Computed values

[r2SCAN+U] CuNi7O48Ta16 (P-1): volume = 11 Å³/atom
[r²SCAN] Ba3SrMg2Si4O14 (Cm): volume = 15 Å³/atom
[rev-vdW-DF2] As2CaZn2 (P-3m1): volume = 21 Å³/atom; vs expt.: volume 21.03 Å³/atom (diffraction)
[r2SCAN+rVV10] NiSe (R-3m): volume = 17 Å³/atom; vs expt.: NiSe (P63/mmc): volume 15.55 Å³/atom (diffraction)
[r²SCAN] Y2Rh8BeGe12 (P-42m), no spin: volume = 17 Å³/atom
[r²SCAN] Pd2Zn (I4/mmm): volume = 14 Å³/atom
[r²SCAN] Cr5N6 (P63/mcm): volume = 9 Å³/atom
[r²SCAN] Cu2OZr4 (Fd-3m): volume = 16 Å³/atom